First-principles data

KCo2Zn9 (space group P6/mmm); LDA (VWN); average DOS within approximately ±0.4 eV of the Fermi level 0.530 states/eV per atom
rutile TiO2 (space group P42/mnm); revTPSS; calculated band-gap energy 1.93 eV; vs experiment: band gap = 3.0 eV (rutile)
MgZrN2 (space group R-3m); MACE-MPA-0 (machine-learned potential); volume per atom 11.7 Å3/atom
cubic SrSnO3 (space group Pm-3m); r2SCAN meta-GGA; volume per atom 13.5 Å3/atom; vs experiment: SrSnO3 (Pnma): volume = 13.07 Å³/atom (diffraction)